DFT results

ordered Mg0.75Hg0.25S [Cmmm, No. 65], +5.4% shear, axes [100] and [010]
functional: HISS
calculated band gap: 1.54 eV

BiLu2O8Sb [C2, No. 5]
functional: SevenNet-0 (machine-learned potential)
formation energy: -2.23 eV per atom

Cs3FO4 [I4/mmm, No. 139]
functional: SevenNet-l3i5 (machine-learned potential)
bulk modulus: 15 GPa

gamma-caesium lead iodide [Pnma, No. 62], -1.6% [100] uniaxial strain
functional: hybrid DFT (HSE06)
volume: 47.3 Å³ per atom
experiment: unstrained CsPbI3 (Pnma): volume 44.39 Å³/atom (293 K, diffraction)

stannite-type AZTS, biaxially strained by +0.5% in the (001) plane
functional: r²SCAN+rVV10
volume: 22.6 Å³ per atom

AgHSe [Aem2, No. 39], biaxially strained by +3% in the (100) plane
functional: rVV10
lowest optical phonon at the zone centre (negative if imaginary): 47.05 cm⁻¹

trizinc dinitride (Zn3N2) [C2/m, No. 12]
functional: DFT (r2SCAN)
mean distance from the Zn site to its first shell of neighbours: 2.182 Å

Ba2MgTe2Cl2 [I4/mmm]
functional: DFT-PBEsol
formation energy: -1.70 eV per atom

InO3PSr3 [P6_3/mmc, No. 194]
functional: hybrid DFT (HSE06)
calculated band gap: 0.83 eV

AlCoCu [I4mm, No. 107], -2.4% [110] uniaxial strain
functional: BEEF-vdW
density of states within about 0.2 eV of the Fermi level: 0.526 states/eV per atom
mean Fermi velocity: 3.737 10⁵ m/s
Drude plasma energy (mean over directions): 4.449 eV
resistivity times mean free path, ρλ (mean over directions): 11.50 10⁻¹⁶ Ω m²
energy relative to the unstrained cell: 3.920 meV/atom
uniaxial stress, positive in tension: -4.148 GPa

BiGa2S4Sb [P2, No. 3]
functional: hybrid DFT (HSE06)
remark: doubtful: the cell and its end members may not have kept one structure
energy of mixing from GaBiS2 and GaSbS2 in the P2/c structure: -1.308 meV/atom

ordered Ge0.2Si0.8C [I-4m2, No. 119]
functional: hybrid DFT (HSE06)
calculated smallest direct gap: 2.485 eV

CdPd4Sc [F-43m, No. 216]
functional: DFT (r2SCAN)
density of states within about 0.2 eV of the Fermi level: 0.390 states/eV per atom

Ba3Al4O9 [R-3m]
functional: DFT (r2SCAN)
mean electron effective mass: 0.92 electron masses

Ge2Pt3SiTi3 [I-4m2, No. 119]
functional: TASK
hole mass (harmonic mean over directions): 0.597 m_e

Nb3CuAu2Zn6 [Cmmm]
functional: DFT (r2SCAN)
density of states within about 0.4 eV of the Fermi level: 0.379 states/eV per atom
highest zone-centre vibration of the computed cell: 235.4 cm⁻¹
energy of mixing from NbCuZn2 and NbAuZn2 in the P4/mmm structure: -5.349 meV/atom

AlCo3GaSr [P6_3/mmc, No. 194]
functional: DFT (r2SCAN)
net magnetic moment: 0.59 μB per atom

KMg4Sr [F-43m, No. 216]
functional: DFT (LDA)
formation energy: 0.02 eV per atom

AcBLi2S4 [I-42m, No. 121]
functional: PET-OMat-S+D3(BJ) (machine-learned potential)
volume: 18.0 Å³ per atom

Zr3B4 [Immm], on the lattice of Ti3B4
functional: DFT (r2SCAN)
density of states within about 0.2 eV of the Fermi level: 0.370 states/eV per atom

half-Heusler LuNiSb [F-43m, No. 216]
functional: DFT-PBEsol
calculated band gap: 0.19 eV

Li2MnSe4Sn [I-4, No. 82]
functional: BLYP
mean electron effective mass: 1.33 electron masses

CsCl-type CoGa
functional: hybrid DFT (HSE06)
remark: without LO-TO splitting
highest zone-center phonon frequency: 240 cm⁻¹

AgF2Na [P2_1/m, No. 11], +1% [100] uniaxial strain
functional: DFT-PBEsol
remark: doubtful
mean electronic relative permittivity: 3.344
long-wavelength refractive index (mean over directions): 1.829

BeCd3S3Te [P3m1, No. 156]
functional: TPSS
remark: doubtful: the gap is so narrow that the bands may be crossed or inverted
calculated smallest direct gap: 0.030 eV

CdPdScZn [F-43m, No. 216]
functional: hybrid DFT (HSE06)
volume: 17.6 Å³ per atom

ordered Rb0.5Na0.5InSi [P4mm, No. 99]
functional: DFT-PBEsol
volume: 27.7 Å³ per atom

SiZn2Zr [P4/mmm, No. 123]
functional: AM05
volume: 15.4 Å³ per atom

AlCl6In2Li [Fm-3m, No. 225]
functional: rSCAN
calculated band gap: 3.65 eV

CaGeIn4S8 [R3m]
functional: DFT-PBEsol
remark: without LO-TO splitting
highest zone-center phonon frequency: 347 cm⁻¹

AuCuNa2Te2 [P-6m2, No. 187]
functional: hybrid DFT (HSE06)
calculated band gap: 0.20 eV

Bi2OTe2 [Cmc2_1, No. 36]
functional: PBEsol+D3(BJ)
mean electron effective mass: 0.19 electron masses